Computed values

PET-OMat-S (machine-learned potential) run on rutile (TiO2), (001) biaxial strain, ε = -1% finished: volume = 10.6 Å³ per atom [experiment: unstrained TiO2 (P42/mnm): volume = 10.40 Å³/atom (diffraction)]
PBE0+D3(BJ) run on La2YSc3O9 (P4/mmm) finished: theoretical band gap = 4.74 eV
WC run on Sc6In2CN (Fm-3m) finished: density of states within about 0.2 eV of the Fermi level = 0.361 states/eV per atom
LDA run on ordered Ge0.375Si0.625 (Cm) (remark: doubtful) finished: mean electron effective mass = 0.26 electron masses
rev-vdW-DF2 run on PbSiPSb (R3m) finished: formation energy = 0.13 eV per atom
EAM (force field) run on CoAu2Cu3 (P2/m), (001) biaxial strain, ε = -0.5% finished: volume = 13.4 Å³ per atom
PET-OMAD-S (machine-learned potential) run on HfAlC2 (P4/mmm) finished: elastic constant C44 = 73.20 GPa, Poisson's ratio (Hill average) = 0.280, longitudinal speed of sound in a polycrystal = 6.505 km/s, transverse speed of sound in a polycrystal = 3.594 km/s, elastic Debye temperature = 532.0 K
PBEsol run on RbLiTa2O6 (Fm-3m) finished: shear modulus (Hill average) = 122.5 GPa, Young's modulus (Hill average) = 306.4 GPa, elastic constant C11 = 454.4 GPa, elastic constant C12 = 80.70 GPa, elastic constant C44 = 91.70 GPa